At the GGA-PBE level, NiFe$_7$ (Im-3m) (under uniaxial strain of -3% in the [110] direction) shows a cell volume per atom of 11.4 Å³/atom.
According to MS2, TiV2Si2C5 (R3m) has a cell volume per atom of 11.3 Å³/atom.
According to DFT-LDA, alpha-quartz SiO2 (P3221) has a cell volume per atom of 12.3 Å³/atom. Measurements on it find a volume of 12.56 Å³/atom (298 K, diffraction).
According to SevenNet-0 (machine-learned potential), Ru$_2$SrBaO$_6$ (Imm2) (under uniaxial strain of +1.5% in the [010] direction) has a cell volume per atom of 13.1 Å³/atom.
According to PET-MAD-S 1.6 (machine-learned potential), Pd2Ag (Cmcm) (at 8 GPa) has a cell volume per atom of 14.9 Å³/atom.
At the PET-OMat-S (machine-learned potential) level, VTiHf$_2$O$_8$ (C2/m) shows a cell volume per atom of 11.6 Å³/atom.
At the PET-OMat-S (machine-learned potential) level, Rb5Cd2As3 (I4/mmm) shows a cell volume per atom of 34.8 Å³/atom.
According to Stillinger-Weber (force field), Zn$_2$Hg$_2$Cd$_3$Te$_7$ (R3m) has a cell volume per atom of 32.1 Å³/atom.
According to PET-MAD-S 1.6 (machine-learned potential), LiNa$_2$S$_3$ (Amm2) has a cell volume per atom of 20.6 Å³/atom.
According to PET-MAD-S 1.6 (machine-learned potential), MgGeN2 (R-3m) (+1.6% uniaxial strain along [0001]) has a cell volume per atom of 9.5 Å³/atom.
According to PET-MAD-S 1.6 (machine-learned potential), hexagonal WN (P-6m2) has a cell volume per atom of 10.1 Å³/atom. As measured, it has a volume of 10.23 Å³/atom (diffraction).
According to GGA-PBE, VNbCSi (R3m) (-1% biaxial strain in the (0001) plane) has a cell volume per atom of 12.9 Å³/atom.